Calculated properties

tetragonal ordered Sn₀.₁₂₅Ge₀.₇₅Si₀.₁₂₅ in I-4 by GW (G0W0 from r²SCAN) → calculated largest energy gap near the Fermi level 0.686 eV, calculated energy gap between occupied and unoccupied states 0.686 eV
monoclinic InZn₃La in C2/m, Mg dopant on a Zn site (4-fold site), site fraction 1/18 by DFT (PBEsol) → average DOS within approximately ±0.4 eV of the Fermi level 0.480 states/eV per atom
Ag2TeI6 in P-31m, sheet, 1 layer by rVV10 → calculated band gap 1.32 eV
orthorhombic PbSr₂Ge₂ in Cmmm by r²SCAN+rVV10 → V/N 28.5 Å^3/atom
Ti3CoRu2Si3 in Amm2 by HSE06 hybrid DFT (remark: doubtful: it includes the strain energy of another functional's geometry) → ΔH_mix relative to TiCoSi (P-62m) and TiRuSi (P-62m) 6.031 meV atom⁻¹
RuNi2Al3 in P4/mmm, (101) surface, 5.6 Å film by BLYP → work function 3.75 eV
BaPb3SeS3 in I4/mmm by vdW-DF2 (remark: doubtful: it includes the strain energy of another functional's geometry) → ΔH_mix relative to BaPb₃S₄ (P4/mmm) and BaPb₃Se₄ (P4/mmm) 2.321 meV atom⁻¹
monoclinic ordered In₀.₂Ga₀.₄Al₀.₄Sb in Cm, Si dopant on a Ga site (site 1 of 2), site fraction 1/6 by HSE06 hybrid DFT → calculated largest energy gap near the Fermi level 0.890 eV, calculated energy gap between occupied and unoccupied states 0.000 eV
Ti6MoCu in I4/mmm, (100) surface, 6.4 Å film by HSE06 hybrid DFT → work function 4.08 eV
In7GaAs4Sb4 in Pm, Si substituting for As (site 1 of 4), 1 in 8 by PET-OMat-S+D3(BJ) (machine-learned potential) → substitution energy 0.95 eV
MnPd9Au2 in P4/mmm, Zn substituting for Au, 1 in 4 by HSE06 hybrid DFT → substitution energy -1.37 eV
triclinic CuCd₂P₂O₈ in P-1, (001)-oriented surface, film 6.5 angstroms in thickness by DFT-LDA → magnetic moment per atom 0.00 μ_B/atom
tetragonal ScSbSe in P4/nmm, (110)-oriented surface, film 10.7 angstroms in thickness by SCAN+rVV10 (remark: doubtful) → work function 3.72 eV
tetragonal CuBaSeF in P4/nmm, (100)-oriented surface, film 6.2 angstroms in thickness by DFT-LDA → electron affinity (EA) 2.21 eV
tetragonal CrV₂Ti in P4/mmm, (110)-oriented surface, film 6.2 angstroms in thickness by DFT-LDA → work function 4.80 eV
orthorhombic BiGaO₄ in Cmmm, (010)-oriented surface, film 10.1 angstroms in thickness by HSE12 → calculated band gap 1.70 eV
rhombohedral ordered In₀.₂Al₀.₈As₀.₈Sb₀.₂ in R3m by DFT (PBEsol) (remark: without LO-TO splitting) → ω_max(Γ) 370 1/cm
Au in Im-3m, (311) surface, 6.4 Å film by SevenNet-0 (machine-learned potential) → surface energy 0.66 J/m² [observed: Au (Fm-3m): mean surface energy 1.41 J/m² (near melting point)]
tetragonal LaCaS₂ in P4/mmm by r2SCAN meta-GGA → V/N 24.5 Å^3/atom
trigonal In₂GeSTe₂ in P3m1, (11-20)-oriented surface, film 6.2 angstroms in thickness by PET-OMAD-S (machine-learned potential) → surface energy 0.35 J/m²
trigonal SnGeSe₃ in P-31m by vdW-DF3-opt2 → average DOS within approximately ±0.2 eV of the Fermi level 0.438 states/eV per atom
orthorhombic Ni₂Co₅Rh in Pmmn, (100)-oriented surface, film 8.1 angstroms in thickness by PET-OMat-S (machine-learned potential) → surface energy 2.03 J/m²
MoNi4 in I4/m by r2SCAN meta-GGA → V/N 11.3 Å^3/atom [observed: volume 11.66 Å³/atom (diffraction)]
orthorhombic Ca₄SbTe₂Br in Cccm by HSE06 hybrid DFT → strong-absorption onset (α = 10 μm⁻¹) 2.702 eV, reflectance R at λ = 589 nm 22.51 %, n(589 nm) 2.801, absorption index k at 589 nm 0.103, n(193 nm) 1.859, absorption index k at 193 nm 1.719